SCAN run on WMoO6, 2D sheet (remark: doubtful) finished: E_vac − E_VBM = 9.1 eV
PBE+D3(BJ) run on SiO2 (Pna21), +2.4% uniaxial strain along [001] finished: hole eff. mass (directional harmonic avg.) = 3.140 m0, total energy per atom referenced to zero strain = 1.373 meV atom⁻¹, tension-positive uniaxial stress = 1.579 GPa
rev-vdW-DF2 run on 1T-platinum ditelluride finished: a-axis length = 4.074 Å, unit-cell edge length c = 5.236 Å, ρ = 9.935 g cm⁻³, mean nearest-neighbour (NN) spacing = 2.721 Å; vs expt.: a = 4.025, c = 5.224 Å (trigonal 1T (CdI2 type), single crystal, X-ray diffraction), density = 10.16 g/cm³ (moncheite)
PBEsol run on La4Pb3 (#220) finished: mean density of states in a window of roughly ±0.4 eV centred on EF = 0.686 states/eV per atom
revPBE run on zinc silicon nitride (ZnSiN2) (#156) finished: V/N = 11 Å³ per atom
PBE+D3(BJ) run on InGaTe2 (#160) (remark: without LO-TO splitting) finished: highest-frequency Γ mode without LO–TO splitting = 241 1/cm
PBEsol run on Ba2NF (P-3m1) finished: average electron effective mass = 0.61 m0
PBEsol run on MoNbN2 (P-6m2) finished: a-axis length = 2.932 Å, unit-cell edge length c = 5.445 Å, ρ = 8.880 g cm⁻³, mean nearest-neighbour (NN) spacing = 2.165 Å, minimum distance from Mo to any other atom = 2.157 Å
r²SCAN run on HfZr4VN6 (#6) finished: total magnetic moment per atom = 0.0 μB/atom
PET-OMat-S (machine-learned potential) run on Fe5Co4Pd (#83) finished: lowest ω_opt(Γ) (< 0 if imaginary) = 96.29 1/cm
PET-OMat-S+D3(BJ) (machine-learned potential) run on CdZnSSe (P3m1) finished: V/N = 24 Å³ per atom
AM05 run on Ba2TiNbO6 (#123) finished: V/N = 13 Å³ per atom
MACE-MPA-0 (machine-learned potential) run on Fe3Ir6GeSi2 (#164) finished: V/N = 14 Å³ per atom
PET-OMAD-S (machine-learned potential) run on PbGe (P63mc), +1.5% biaxial strain in the (11-20) plane, other dimensions held finished: total energy per atom referenced to zero strain = 3.336 meV atom⁻¹, average in-plane normal stress (+ tensile, − compressive) = 1.161 GPa
PET-OMat-S (machine-learned potential) run on magnesium chromite (MgCr2O4) (#141), +2% equibiaxial strain in (001) (remark: doubtful) finished: total energy per atom referenced to zero strain = 6.146 meV atom⁻¹, average in-plane normal stress (+ tensile, − compressive) = 4.138 GPa
PBEsol run on InGaPBi (R3m) finished: formation enthalpy = -0.1 eV atom⁻¹